Relaxed structures from a DFT study of ZnSe (F-43m) with I on 1.56% of the Se sites (3.4×10²⁰ cm⁻³); periodic array of neutral dopants, at the undoped r2SCAN lattice

They can include metastable forms, forms that only their symmetry keeps from distorting, and reference structures, such as a clean host or a free molecule. Many lattices were held, and may come from another functional.

A doped cell (1 I, 63 Se and 64 Zn atoms), relaxed in r2SCAN on the undoped crystal's lattice:
128
Lattice="0 11.333 11.333 11.333 0 11.333 11.333 11.333 0" pbc="T T T"
Se 1.447 1.401 1.387
Se 4.251 4.251 1.416
Se 7.082 7.082 1.416
Se 9.932 9.886 1.387
Se 4.261 1.417 4.25
Se 7.085 4.249 4.25
Se 9.916 7.072 4.25
Se 12.78 9.886 4.234
I 9.916 12.75 4.25
Se 1.447 4.28 4.266
Se 4.25 7.083 4.262
Se 7.053 9.886 4.266
Zn 2.862 2.829 5.662
Zn 5.672 5.661 5.667
Zn 8.504 8.471 5.662
Zn 11.524 11.143 5.857
Se 7.085 1.417 7.082
Se 9.916 4.249 7.082
Se 4.252 4.252 7.085
Se 1.419 7.085 7.085
Se 7.081 7.081 7.085
Se 12.75 7.082 7.084
Se 4.248 9.914 7.085
Se 9.901 9.886 7.113
Se 15.584 9.916 7.084
Se 7.053 12.734 7.113
Se 12.78 12.765 7.113
Se 9.932 15.613 7.113
Zn 5.672 2.834 8.495
Zn 2.834 5.667 8.501
Zn 8.499 5.661 8.495
Zn 14.167 5.668 8.501
Zn 5.666 8.499 8.501
Zn 11.342 8.476 8.524
Zn 16.998 8.499 8.501
Zn 8.504 11.337 8.528
Zn 14.19 11.324 8.524
Zn 11.329 14.162 8.528
Se 9.916 1.417 9.905
Se 7.081 4.252 9.915
Se 12.75 4.251 9.915
Se 4.25 7.083 9.916
Se 9.904 7.083 9.916
Se 15.583 7.083 9.916
Se 1.419 9.914 9.915
Se 7.081 9.914 9.918
Se 12.75 9.916 9.918
Se 18.415 9.916 9.915
Se 4.25 12.737 9.916
Se 9.916 12.75 9.928
Se 15.583 12.762 9.916
Se 7.082 15.584 9.918
Se 12.752 15.585 9.918
Se 9.929 18.416 9.916
Zn 8.504 2.829 11.305
Zn 5.666 5.667 11.332
Zn 11.342 5.69 11.309
Zn 16.998 5.668 11.332
Zn 2.834 8.499 11.332
Zn 8.499 8.505 11.338
Zn 14.167 8.499 11.332
Zn 5.672 11.332 11.338
Zn 11.337 11.329 11.34
Zn 16.976 11.324 11.309
Zn 8.496 14.17 11.34
Zn 14.161 14.167 11.338
Zn 11.334 16.994 11.338
Se 9.901 4.28 12.72
Se 7.081 7.085 12.748
Se 12.75 7.084 12.749
Se 4.252 9.914 12.748
Se 15.582 9.916 12.749
Se 18.386 12.765 12.72
Se 15.581 15.585 12.748
Se 12.752 18.414 12.748
Se 9.916 9.918 12.751
Se 7.085 12.75 12.751
Se 12.748 12.75 12.751
Se 9.916 15.582 12.751
Zn 11.524 3.024 13.976
Zn 19.642 11.143 13.976
Zn 8.504 5.695 14.17
Zn 14.19 5.69 14.157
Zn 5.672 8.505 14.165
Zn 11.337 8.506 14.163
Zn 16.976 8.476 14.157
Zn 2.862 11.337 14.17
Zn 8.501 11.335 14.168
Zn 14.16 11.329 14.163
Zn 5.673 14.17 14.163
Zn 11.331 14.165 14.168
Zn 16.971 14.162 14.17
Zn 8.496 16.993 14.163
Zn 14.161 16.994 14.165
Zn 11.329 19.804 14.17
Se 9.916 7.095 15.583
Se 7.085 9.918 15.583
Se 12.748 9.918 15.583
Se 9.916 12.75 15.583
Se 15.572 12.75 15.583
Se 12.748 15.582 15.583
Se 18.386 15.613 15.567
Se 15.583 18.416 15.571
Zn 11.329 5.695 16.995
Zn 8.496 8.506 17.003
Zn 14.161 8.505 17
Zn 5.673 11.329 17.003
Zn 11.331 11.335 16.998
Zn 16.971 11.337 16.995
Zn 8.501 14.165 16.998
Zn 14.16 14.17 17.003
Zn 11.337 16.993 17.003
Zn 16.976 17.023 17.009
Zn 14.19 19.809 17.009
Zn 19.642 14.357 17.19
Se 9.916 9.918 18.415
Se 12.748 12.75 18.415
Se 15.582 15.584 18.417
Se 18.415 18.417 18.417
Zn 11.334 8.505 19.828
Zn 8.496 11.329 19.826
Zn 14.161 11.332 19.828
Zn 11.337 14.17 19.826
Zn 16.976 14.176 19.857
Zn 19.823 17.023 19.857
Zn 11.329 11.337 22.638
Zn 14.19 14.176 22.642
Zn 19.823 19.809 22.642
